r2SCAN+rVV10, against HSE06's band edges gives H_i in AlBeZnCuTe4 [I-4, #82] a donor depth below Ec of 1.88 eV, an acceptor ionisation energy (EA − EV) of 0.68 eV, a deepest defect level measured from the nearest band edge of 0.68 eV and an E_f(H_i⁺, EF = E_VBM) of 1.30 eV.

r2SCAN+rVV10 predicts that Zr2Ba2SeS5 [Pmc2_1, #26] has a hydrogenic donor ionization energy ED of 1.8 meV, an effective Bohr radius of a hydrogenic donor of 71.5 Å and a static relative permittivity εr screening a point charge of 56.2.

HSE06 hybrid DFT gives sodium arsenide [P6_3cm, #185] a total magnetic moment per atom of 0.00 μB per atom.

r2SCAN meta-GGA predicts that a (100) slab of Al3GaOs2 [Amm2, #38] (remark: may be polar) has a specific surface energy of 2.04 J m-2.

r2SCAN meta-GGA gives TiAg3Cl6 [P-31c, #163] a site magnetic moment (max.) of 0.83 μB and a saturation magnetisation μ_0M_s of 0.00 T.

LAK predicts that Mg19Zn21Al4Si40P84 [C2] has a total magnetic moment per atom of 0.00 μB per atom.

Measurements on Sb4Te3 (R-3m) find a volume of 31.50 Å³/atom (293 K, diffraction). r2SCAN+D4 gives Sb4Te3 [R-3m, #166] a volume per atom of 32.4 Å³/atom.

r2SCAN+rVV10 predicts that a (001) slab of Cu4Bi4O4S5 [P4/mmm, #123] has a work function of 6.31 eV.

r2SCAN meta-GGA gives Ir7Os2B [P-6m2, #187] a total magnetic moment per atom of 0.00 μB per atom.

r2SCAN meta-GGA gives V_N^0 in HfMnN [P2_1/m, #11] a vacancy-induced change in total magnetic moment of 0.72 μB.

r2SCAN meta-GGA predicts that the (001) surface of Ba4Tb8Rh14Ir9 [P2/m] (another cut) has a specific surface energy of 0.51 J m-2.

r2SCAN meta-GGA gives AlNiAgCl6 [R3, #146] a density of 3.31 g/cc, a signed distance to the hull of all other phases (positive above) of 47 meV/atom and an E_coh per atom of 3.35 eV/atom.

RPBE predicts that the (10-1) surface of La12CoNi9Ir2Al12 [Pm] (remark: on the La3CoNi2 side of (10−1), next to Co and La) has a final-state energy EFS for CH4 dissociation (adjacent fragments, RPBE) of 0.02 eV.

r2SCANh gives Al15Ag16TlTe8S24 [P1, #1] a volume per atom of 23.6 Å³/atom.

HSE06 hybrid DFT gives NaZn2Ta2F15 [P2/c] a calculated energy gap of 6.67 eV.

r2SCAN meta-GGA predicts that Na2HfTeO6 [P21/c] has a compression modulus of 135 GPa.

r2SCAN meta-GGA predicts that FeMn5 [Cmmm, #65] has a volume per atom of 13.6 Å³/atom.

GGA-PBEsol gives the (110) surface of Mg2Ta2Mo3N8 [Cmc21] a work function of 3.62 eV.

Experimentally, CdAg2GeS4 (Pna21) has a band gap of 2.32 eV (UV/vis/NIR diffuse reflectance). HSE06 hybrid DFT gives CdAg2GeS4 [Pna2_1, #33] a calculated energy gap of 2.01 eV.

HSE06 hybrid DFT gives SnRh2ZrSb2 [P-42m, #111] a calculated energy gap of 0.00 eV.

r2SCAN meta-GGA gives AlMnSi [P4/nmm, #129] a formation energy per atom of -0.28 eV/atom.

Measurements on CoO (NaCl type) find an ordered moment of 3.8 μB (for Co, low temperature, type 2 structure, moment 11.5 deg from [001], neutron diffraction). r2SCAN+U+rVV10 gives cobalt monoxide [P4/nmm, #129] a site magnetic moment (max.) of 2.50 μB, a saturation magnetisation μ_0M_s of 0.00 T and a FM stabilisation energy against the most favourable competing order of -73 meV per magnetic atom.

r2SCAN meta-GGA predicts that Sr3BN3 [P4/mmm, #123] has a density of 4.27 g/cc, a signed distance to the hull of all other phases (positive above) of -38 meV/atom and an E_coh per atom of 4.82 eV/atom.

As measured, TlCdF3 (perovskite (cubic), Pm-3m) has a density of 7.309 g/cm³ (298 K, X-ray). r2SCAN+rVV10 gives thallium cadmium fluoride [P4/nmm, #129] a density of 7.59 g/cc, a signed distance to the hull of all other phases (positive above) of 21 meV/atom and an E_coh per atom of 3.50 eV/atom.

r2SCAN meta-GGA predicts that the (100) surface of Li8BaPt4 [I4/mmm] has a specific surface energy of 0.81 J m-2.

r2SCAN meta-GGA predicts that Y4SiN4 [Cmcm, #63] has a formation energy per atom of -1.64 eV/atom.

optB86b-vdW gives NaLi5MgTe4 [C2/c] a signed distance to the hull of all other phases (positive above) of 28 meV/atom.

r2SCAN meta-GGA predicts that Pt4Mn [C2/m, #12] has a total magnetic moment per atom of 0.49 μB per atom.

r2SCAN+rVV10 predicts that TaHfSc2KN5 [P6_3/mmc, #194] has a volume per atom of 12.3 Å³/atom.

r2SCAN meta-GGA predicts that InIrTi2 [I4/mmm, #139] has a shear modulus G of 48 GPa and a modulus of elasticity of 130 GPa.

r2SCAN+rVV10 gives B2 CuSc [Pm-3m, #221] (no spin) a formation energy per atom of -0.26 eV/atom.

HSE06 hybrid DFT gives NbAsO4 [P2_1/c, #14] a calculated Eg (direct) of 4.14 eV.